[PET-OMat-S (machine-learned potential)] Ag2CaSe2(11-20) slab (space group #164), t_film = 4.3 Å: specific surface energy = 0.4 J m⁻²
[N12] Ir5MoTi4(110) slab (space group #123), t_film = 8.1 Å (remark: doubtful: it includes the strain energy of another functional's geometry): specific surface energy = 2.6 J m⁻²
[r²SCAN+D3(BJ)] MgAsSe3 (space group R-3): median energy of optical excitations = 4.761 eV
[GLLB-SC] ZrHfH4S4 (space group #12) (remark: doubtful): electron effective mass = 0.69 mₑ
[r2SCAN] Ti2BN (space group Cmcm), (100) surface, 4.7 Å film: average DOS within approximately ±0.2 eV of the Fermi level = 0.671 states/eV per atom
[HSE06] Ni2NbZrGe4 (space group #99): total magnetic moment per atom = 0.2 Bohr magnetons per atom
[r2SCAN] MgAg2Cu (space group Fm-3m), (110) surface, 11.1 Å film: mean NN distance = 2.700 Å, film thickness t from the outermost nuclear positions = 9.259 Å, shortest interatomic distance = 2.641 Å
[SevenNet-0 (machine-learned potential)] NaLiZnSe2 (space group C2/m), (010) surface, 6.1 Å film: specific surface energy = 0.4 J m⁻²
[r2SCAN] Ca3Au4Ge2 (space group C2/m), (001) surface, 15.9 Å film: specific surface energy = 0.7 J m⁻²
[r²SCAN+SOC] Ir2V6Ti3Zr (space group #160): volume per atom = 15 Å³ per atom
[rSCAN] CdZn2CuTiMg2Si2 (space group #38): average DOS within approximately ±0.4 eV of the Fermi level = 0.299 states/eV per atom
[HISS] InSbTe3 (space group Pnma), sheet, 4 layers: computed electronic band gap = 1.1 eV
[MACE-MPA-0 (machine-learned potential)] In2Al3P5 (space group C2): bulk modulus K = 89 GPa
[r²SCAN+rVV10] Ge3Si (space group #148), arsenic replacing silicon, on 1 of 16 sublattice sites: ΔE_sub = 0.1 eV
[HSE06] chalcopyrite CuGaS2 (space group I-42d), Se substituting for Ga, 10% Se: computed widest gap in the density of states around EF = 1.206 eV, computed energy separation between the highest filled and lowest empty states = 0.845 eV, total spin moment ms of the cell = 1 μB, maximum local spin moment = 0.276 μB [experimental value: undoped CuGaS2 (chalcopyrite, I-42d): band gap 2.43 eV]
[optB88-vdW] NbKO3 (space group #227), hafnium replacing niobium, on 1 of 8 sublattice sites: total spin moment ms of the cell = 0.996 μB, maximum local spin moment = 0.062 μB
[AM05] Zn5Hg3SSe7 (space group #6), neutral interstitial lithium, 32-atom simulation cell, with respect to the elemental phases (remark: doubtful: it includes the strain energy of another functional's geometry): E_f = -0.3 eV
[AK13] Ge4SSeTe2 (space group #160): computed widest gap in the density of states around EF = 0.720 eV, computed energy separation between the highest filled and lowest empty states = 0.720 eV
[HSE06] Al9InSb10 (space group #1), neutral indium-on-aluminum antisite defect (site 4 of 9), 40-atom simulation cell: computed widest gap in the density of states around EF = 1.680 eV, computed energy separation between the highest filled and lowest empty states = 1.680 eV
[HISS] In5NP4(11-20) slab (space group #160), t_film = 8.1 Å: electron affinity = 4.1 eV
[LDA] Hg2As3Br (space group C2/c), (010) surface, 9.3 Å film: computed electronic band gap = 0.0 eV
[r2SCAN] HgTl2Br4(001) slab (space group #12), t_film = 14.8 Å: ionization potential = 6.0 eV
[PBEsol] GaZn2NO2 (space group #36): formation enthalpy = -1.2 eV atom⁻¹
[HISS] SnSrS2(100) slab (space group #11), t_film = 4.2 Å: ionization potential = 5.0 eV